Crystal; Space group; Theory; Shear modulus [GPa]; E [GPa]; expt.
LuMgCrS4; Imma; r2SCAN meta-GGA; 30; 80; -
La₂Pt; No. 166; r2SCAN meta-GGA; 11; 28; -
alpha-zirconium oxyphosphate; -; r2SCAN meta-GGA; 50; 125; -
ThBC; P4122; r2SCAN meta-GGA; 77; 193; -
Ca3Pt4Cd8; Fm-3m; GGA-PBEsol; 29; 77; -
Ti₃Ir₂In₃; No. 189; r2SCAN meta-GGA; 74; 192; -
MnP-type iridium monosilicide; No. 62; GGA-PBEsol; 93; 246; -
V2O5; P4/n; r2SCAN meta-GGA; 31; 69; -
natroxalate (disodium oxalate); -; r2SCAN+rVV10; 20; 53; -
Sc₃Al; No. 194; r2SCAN meta-GGA; 45; 111; -
Ti₂TaCo; No. 225; r2SCAN+rVV10; 49; 132; -
Ba₂Hf₇O₁₆; No. 148; r2SCAN meta-GGA; 90; 235; -
Y₂VO₅; No. 15; r2SCAN+U; 50; 127; -
TaW7; P4/mmm; r2SCAN meta-GGA; 146; 377; -
Ca3Rh2Bi3; Cmcm; r2SCAN+rVV10; 30; 77; -
Ti₃Ge; No. 63; r2SCAN meta-GGA; 57; 150; -
Nb3Bi; Pm-3n; r2SCAN+rVV10; 73; 192; -
orthorhombic magnesium silicon nitride; -; r2SCAN meta-GGA; 114; 284; shear modulus 113 GPa (powder), Young's modulus 281 GPa (ceramic)
Sc4NS3; Cmmm; r2SCAN meta-GGA; 82; 201; -
Y₂Se₅; No. 63; r2SCAN+rVV10; 32; 82; -
Ca₃Pd₇Si₄; No. 12; r2SCAN meta-GGA; 44; 118; -
chalcopyrite cadmium silicon arsenide; No. 122; r2SCAN meta-GGA; 35; 89; -
Fe₅Sn; No. 164; r2SCAN meta-GGA; 56; 149; -
langbeinite-type Cs₂Ca₂Be₃F₁₂; -; r2SCAN meta-GGA; 19; 47; -
MnCoGa₂; No. 123; r2SCAN meta-GGA; 69; 173; -
Na₃TlO₂; No. 62; r2SCAN meta-GGA; 28; 69; -
Zr₃SnO; No. 63; r2SCAN meta-GGA; 54; 144; -
Rb₂KAlF₆; No. 225; r2SCAN meta-GGA; 22; 56; -
Ca₄InO₅; No. 87; GGA-PBEsol; 65; 163; -
M'-lutetium tantalate; No. 13; r2SCAN+U; 70; 180; -
LiLa₃Se₄; No. 221; r2SCAN+rVV10; 34; 88; -
BaLu2Te4; Pnma; r2SCAN meta-GGA; 25; 62; -